PBE+D3(BJ) predicts that nitratine (sodium nitrate) ((0001) biaxial strain, ε = +1.5%) has a volume of 12.7 Å³ per atom. Experiment gives unstrained NaNO3 (R-3c) a volume of 12.28 Å³/atom (diffraction).

GGA-PBE predicts that kappa-AlCo3C (Pm-3m, #221) has a volume of 10.3 Å³ per atom.

PET-OMAD-S (machine-learned potential) gives Pb2SnGe (P-4m2, #115) ([110] axis strained uniaxially by -1%) a volume of 34.7 Å³ per atom.

DFT-LDA predicts that MnFeNi6 (P4/mmm) has a volume of 10.3 Å³ per atom.

GGA-PBE gives Al6P5N (P31m) a volume of 18.9 Å³ per atom.

GFN1-xTB (tight binding) predicts that In3GaN4 (P-43m, #215) ((110) biaxial strain, ε = +3.6%) has a volume of 16.8 Å³ per atom.

GGA-PBEsol predicts that baddeleyite-type NbNO (P21/c, #14) ((001) biaxial strain, ε = +3%) has a volume of 10.9 Å³ per atom. Experimentally, unstrained NbNO (P21/c) has a volume of 10.65 Å³/atom (diffraction).

PET-MAD-S 1.6+D3(BJ) (machine-learned potential) predicts that cubic Ba2BiTaO6 (Fm-3m, #225) ([001] axis strained uniaxially by -0.75%) has a volume of 15.7 Å³ per atom.

SevenNet-l3i5 (machine-learned potential) gives cubic BaZrO3 (Pm-3m) (started as Pm-3m) a volume of 15.4 Å³ per atom. As measured, it has a volume of 14.73 Å³/atom (diffraction).

MEAM (force field) predicts that MnFe2Ni3 (P2/m) has a volume of 11.6 Å³ per atom.

GGA-PBEsol predicts that MnP-type platinum monogermanide has a volume of 16.4 Å³ per atom. When it is measured, the volume is 16.08 Å³/atom (diffraction).

GGA-PBEsol predicts that ZrTi7Si8 (Pmmm, #47) ([100] axis strained uniaxially by +1%) has a volume of 14.6 Å³ per atom.

GGA-PBE gives GaAlBi2 (P-4m2, #115) a volume of 33.5 Å³ per atom.

GGA-PBEsol gives InGaN2 (P3m1, #156) (P = 6 GPa) a volume of 12.9 Å³ per atom.

PET-MAD-S 1.6 (machine-learned potential) predicts that HfTaZr2Si4 (Pmmm, #47) has a volume of 17.5 Å³ per atom.

DFT-LDA predicts that 2H-copper aluminum oxide (P63/mmc, #194) has a volume of 9.6 Å³ per atom. In experiments on it, the volume is 9.99 Å³/atom (diffraction).

GGA-PBE predicts that Al2InN3 (Immm) has a volume of 10.1 Å³ per atom.

MACE-MPA-0 (machine-learned potential) predicts that Sr2IrNiO6 (I4/m, #87) (P = 16 GPa) has a volume of 11.5 Å³ per atom.

PET-OMat-S (machine-learned potential) predicts that Cu2InAlO4 (C2/m, #12) ((010) biaxial strain, ε = -1%) has a volume of 12.1 Å³ per atom.

r2SCAN+rVV10 gives platinum ditelluride (PtTe2) (P-3m1, #164) (P = 1.5 GPa) a volume of 24.3 Å³ per atom. Measurements on PtTe2 (P-3m1) at ambient pressure find a volume of 24.43 Å³/atom (diffraction).

GFN1-xTB (tight binding) predicts that Ge3SnC4 (P3m1) has a volume of 15.7 Å³ per atom.

PET-MAD-S 1.6+D3(BJ) (machine-learned potential) predicts that MgGaAlSe4 (I-4) (at 1 GPa) has a volume of 24.4 Å³ per atom.

GGA-PBE predicts that InC (Fm-3m, #225) has a volume of 14.0 Å³ per atom.

r²SCAN predicts that LaPb2TaO6 (Pmm2, #25) has a volume of 17.4 Å³ per atom.

GGA-PBE predicts that SmFe2Co2B (Cmm2) has a volume of 12.9 Å³ per atom.

SevenNet-0 (machine-learned potential) gives Bi2TiAlO6 (Amm2, #38) a volume of 12.4 Å³ per atom.

r2SCAN+D3(BJ) predicts that Hf3Ta2Se8Te2 (P3m1, #156) has a volume of 24.8 Å³ per atom.

MACE-MPA-0 (machine-learned potential) predicts that In3GaAs4 (Amm2, #38) (P = 2 GPa) has a volume of 27.3 Å³ per atom.

GGA-PBE predicts that Y2GaSn2As (Amm2) has a volume of 24.2 Å³ per atom.

DFT-LDA predicts that Ba2BiNbO6 (P4/mmm) has a volume of 15.5 Å³ per atom.

PBE+D3(BJ) predicts that TaMoS4 (P-6m2, #187) has a volume of 18.1 Å³ per atom.

DFT-LDA predicts that Sc3AlN4 (R-3m) has a volume of 10.2 Å³ per atom.